Computed values

## Hf1 S3 (space group P2₁/m), (001) biaxial strain, ε_∥ = +4.5%, ε_⊥ = 0
DFT-LDA results
calculated minimum direct band gap: 1.103 eV
experimental value: Hf1 S3 (monoclinic ZrSe3-type, P21/m): smallest direct gap = 2.3 eV (nanostructure, UV-vis-NIR absorption)